Simulation summary

crystal & symmetry & method & result & experiment \\
\hline
Sn4GeS4Se6 & No. 156 & B3PW91 & computed minimum vertical band gap 1.530 eV & - \\
PtTe2 & P63mc & r2SCAN+rVV10 & mean atomic volume 26.5 A^3/atom & PtTe2 (P-3m1): volume = 24.43 Å³/atom (diffraction) \\